Formula; Space group; Case; Theory; Remark; Transverse sound velocity v_t of the polycrystalline aggregate [km/s]; Debye temperature from elastic constants [K]; measured
Al1 Co2 Ir2 Ti2 Zn1; No. 115; -; r2SCAN; -; 2.793; 392.4; -
MgGa2S2Se2; P1; -; r2SCAN; -; 2.420; 278.2; -
Bi3 Cd1 Cs1 Mg3; No. 25; -; PBEsol; -; 1.475; 152.6; -
CsRbLi2Cd2Te4; C222; -; PBEsol; -; 1.522; 158.8; -
Au2 Se2 Sr1; No. 15; -; PBEsol; -; 1.119; 129.3; -
Ag1 Ba1 Na1 Se2; No. 67; cell parameters taken from BaAgCuSe₂; HSE06; -; 1.906; 218.5; -
BaMgAg2Al; C2; -; PET-OMAD-S (machine-learned potential); -; 1.512; 175.4; -
Cr1 Ni9 Rh2; No. 123; -; PBEsol; -; 3.285; 491.2; -
CsHg; Pm-3m; -; PBEsol; -; 0.825; 78.20; -
Mn2IrRh2PtAl2; P-4m2; -; PBEsol; -; 2.898; 404.4; -
ordered CdSiP₀.₅As₁.₅; No. 8; ordered, space group P1, 50% unlike pairs; PET-OMat-S (machine-learned potential); -; 2.386; 273.5; -
Cd1 Hg3 Mg2 O6; No. 12; -; r2SCAN; -; 1.678; 232.8; -
Ge1 S1 U1; No. 129; -; PBEsol; -; 2.737; 339.6; -
Ti; Fm-3m; -; r2SCAN; -; 2.930; 378.4; Ti (P63/mmc): transverse speed of sound = 3.12 km/s (at room temperature), Debye temperature = 420 K (low-temperature value)
Cr3 Pt5; No. 123; -; r2SCAN; -; 2.287; 310.7; -
S1 Se2 Te3 Zn6; No. 25; -; r2SCAN; -; 2.285; 259.6; -
Ge2 Rh1; No. 225; -; r2SCAN; doubtful; 1.514; 199.5; -
WMnFeGa; P4222; -; MACE-MPA-0 (machine-learned potential); -; 2.560; 361.7; -
Bi1 O4 Ta1; No. 13; cell parameters taken from InTaO₄; PBEsol; -; 1.776; 258.8; -
B2 Co3 Ti1; No. 191; -; PBEsol; -; 4.514; 706.1; -
As1 B2 Sb1; No. 115; -; PBEsol; -; 4.194; 548.5; -
MgPb3SnTe5; R-3m; R3m order with 14% unlike pairs; MACE-MPA-0 (machine-learned potential); -; 1.708; 176.3; -
CuAgGa2Se4; Aem2; -; PET-OMAD-S (machine-learned potential); -; 1.932; 227.1; -
Br5 Cs2 Ni1; No. 123; -; HSE06; -; 1.232; 120.6; -